{"formula": "Mg3Ni2In2", "sg": "R-3m", "xc": "MACE-MPA-0 (machine-learned potential)", "wavenumber of the lowest-lying optical phonon at the Brillouin zone centre (negative if imaginary) [1/cm]": 71.64}
{"formula": "MgScTi4Ni6", "sg": "I4/mmm", "case": "-0.8% uniaxial strain along [110]", "xc": "r2SCAN meta-GGA", "unit cell dimension a [Å]": 4.267, "lattice constant c [Å]": 18.43, "crystallographic density Dx [g/cm^3]": 6.066, "⟨dNN⟩ [Å]": 2.548, "min. Ni–1NN distance [Å]": 2.461, "longest Ni–X distance (X = first-shell neighbor) [Å]": 3.036}
{"formula": "C6H5FN2", "sg": "P-1", "case": "at 1.5 GPa", "xc": "HSE06+BSE", "binding energy Eb of the lowest-energy direct exciton [eV]": 1.946, "lowest dipole-allowed exciton energy [eV]": 3.138}
{"formula": "YPd5Al4", "sg": "P4/mmm", "case": "on the lattice of ScPd5Al4", "xc": "r2SCAN meta-GGA", "elastic modulus C44 [GPa]": 79.28, "Poisson's ratio (Hill)": 0.356, "isotropic aggregate VP [km s⁻¹]": 5.530, "isotropic aggregate VS [km s⁻¹]": 2.613, "Debye characteristic temperature from elastic data [K]": 355.7}
{"formula": "scandium pyrogermanate", "sg": "C2/m", "case": "at 9 GPa", "xc": "r2SCAN meta-GGA", "Debye characteristic temperature from elastic data [K]": 536.4}
{"formula": "AlGaSSe2", "sg": "P1", "xc": "DFT (PBEsol)", "E_f [eV per atom]": -0.71}
{"formula": "Zn8AlGa", "sg": "C2/m", "case": "-1% biaxial strain in the (001) plane", "xc": "HISS", "remark": "doubtful", "strain energy [meV per atom]": 1.436}
{"formula": "Ta2Sn3S6Se4", "sg": "P3m1", "case": "at 0.5 GPa", "xc": "HSE06 hybrid DFT", "calculated E_gap [eV]": 0.00}
{"formula": "BaCu4P2", "sg": "R-3m", "xc": "PET-OMat-S (machine-learned potential)", "compression modulus [GPa]": 86}
{"formula": "Hg3SnSe3Te", "sg": "Amm2", "xc": "DFT (PBEsol)", "Debye characteristic temperature from elastic data [K]": 184.2}
{"formula": "Cu6Hf2TiAs6", "sg": "P-31m", "xc": "r2SCAN meta-GGA", "volume [Å³ per atom]": 16.6}
{"formula": "ε-Fe3Ge", "case": "spins parallel", "xc": "mBEEF", "density of states within about 0.4 eV of the Fermi energy [states/eV per atom]": 0.584, "spin polarization near the Fermi level [%]": -20.39, "maximum spin magnetic moment on a single atom [Bohr magnetons]": 2.475, "measured": "Fe3Ge (hexagonal kagome, Mn3Sn type, P63/mmc): ordered moment 2 μB (for Fe)"}